Calculated properties

Q: What does DFT-LDA give for Cr6Cu2CN in Fm-3m (+3.6% biaxial strain in the (111) plane, other dimensions held)?
A: The near-Fermi-level density of states (DOS, window half-width ≈ 0.2 eV) is 1.459 states/eV per atom.

Q: What does DFT (PBE) give for Sc$_6$Fe$_{16}$Ge$_7$ in Fm$\bar{3}$m?
A: The magnetic moment is 0.2 μB/atom.

Q: What does DFT (PBE) give for LiSrHfBiO$_6$ in F$\bar{4}$3m?
A: The computed E$_g$ is 1.7 eV.

Task: estimate the DFT (PBEsol) result for Ti$_2$GeO$_6$ in C222 (+2.4% uniaxial strain along [100], other dimensions held).
Answer: minimum optical phonon frequency ω$_{min}$ at the Γ point (imaginary modes negative) 48.45 1/cm, direction-averaged optical dielectric constant 3.242 and polarization-averaged long-wavelength refractive index 1.800

Task: estimate the DFT (PBE) result for NiAgIn4 in I422.
Answer: cell volume per atom 21 Å3/atom

Q: What does DFT (PBEsol) give for HfZrSi$_2$O$_8$ in I$\bar{4}$m2 (+4.5% biaxial strain in the (001) plane)?
A: The average in-plane stress (tensile positive) is 13.45 GPa.

Task: estimate the r2SCAN meta-GGA result for Ga$_2$PAs in Cm.
Answer: minimum distance from P to its nearest neighbors 2.356 angstrom and maximum first-shell P–neighbour separation r$_{max}$ 2.383 angstrom

Task: estimate the optB88-vdW result for W$_3$MoSe$_6$Te$_2$ in Pmm2 (+1.8% shear strain between [010] and [001]).
Answer: electron band mass 0.65 mₑ

Q: What does MACE-MPA-0 (machine-learned potential) give for InGaSc$_2$N$_4$ in P3m1 (P3m1 order with 30% unlike pairs)?
A: The E − E(P3m1 order, 20% unlike pairs) is -4.929 meV per atom.

Task: estimate the DFT (PBEsol) result for Mn$_3$Co$_6$In$_2$Sb in P$\bar{3}$m1.
Answer: magnetic moment 1.2 μB/atom

Q: What does DFT (PBE) give for Sn$_3$Se$_2$Te in Immm?
A: The minimum optical phonon frequency ω$_{min}$ at the Γ point (imaginary modes negative) is -56.63 1/cm.

Q: What does DFT (PBE) give for TiBiFe2O6 in R3, rhombohedral ((0001)-plane biaxial strain: +3%)?
A: The magnetic moment is 0.0 μB/atom.

Task: estimate the DFT (PBE) result for HfVMo$_2$ in P2/m.
Answer: near-Fermi-level density of states (DOS, window half-width ≈ 0.2 eV) 1.102 states/eV per atom and Fermi velocity averaged over the Fermi surface 3.936 10⁵ m/s

Task: estimate the PBE0@PBE result for a sheet of In3Se2S (remark: doubtful).
Answer: VBM depth below vacuum 6.8 eV

Q: What does DFT (PBEsol) give for SiO2 in Ama2 (-2% biaxial strain in the (100) plane)?
A: The strain energy is 2.907 meV per atom and the average in-plane stress (tensile positive) is -1.160 GPa.

Task: estimate the DFT (PBE) result for NiAs-type MnSe in P63/mmc (-1% biaxial strain in the (0001) plane).
Answer: ε$_{zz}$ (z normal to the (0001) plane) 0.702 %

Task: estimate the r2SCAN meta-GGA result for a two-dimensional crystal of ReSSe (remark: doubtful).
Answer: vacuum work function 4.4 eV

Q: What does PET-OMat-S (machine-learned potential) give for CuInSn in I4mm?
A: The minimum optical phonon frequency ω$_{min}$ at the Γ point (imaginary modes negative) is 40.23 1/cm.

Q: What does DFT (PBE) give for L12 NbRu3 in Pm-3m (-2.4% biaxial strain in the (001) plane)?
A: The near-Fermi-level density of states (DOS, window half-width ≈ 0.2 eV) is 1.148 states/eV per atom, the Fermi velocity averaged over the Fermi surface is 4.625 10⁵ m/s, the strain energy is 19.38 meV per atom and the average in-plane stress (tensile positive) is -9.187 GPa.

Q: What does DFT (PBEsol) give for BaSrHfSnO6 in P42/mmc (-3% biaxial strain in the (001) plane)?
A: The a-axis lattice constant is 5.629 angstrom, the c-axis length is 8.400 angstrom, the ρ is 7.712 g/cm3, the mean nearest-neighbour (NN) spacing is 2.176 angstrom, the minimum distance from Hf to its nearest neighbors is 1.994 angstrom and the maximum first-shell Hf–neighbour separation r$_{max}$ is 2.100 angstrom.

Task: estimate the DFT (PBEsol) result for ZrMoN$_2$ in P$\bar{6}$.
Answer: cell volume per atom 11 Å3/atom

Task: estimate the DFT-LDA result for SrMg$_4$Hf in P$\bar{6}$m2.
Answer: ρ 4.097 g/cm3, mean nearest-neighbour (NN) spacing 2.986 angstrom, a-axis lattice constant 5.924 angstrom, c-axis length 9.693 angstrom and average distance from the Hf site to the atoms in its nearest-neighbour shell 2.833 angstrom

In the lab, unstrained GaN (P63mc) shows a highest zone-centre phonon of 692 cm⁻¹ (300 K, inelastic x-ray scattering).
Q: What does GFN1-xTB (tight binding) give for wurtzite GaN (+3% biaxial strain in the (11-20) plane, other dimensions held) (remark: without LO-TO splitting)?
A: The ω$_{max}$(Γ) is 417 1/cm.

Q: What does GFN1-xTB (tight binding) give for β-Sn?
A: The energy relative to the Pm$\bar{3}$m phase is -190.0 meV per atom.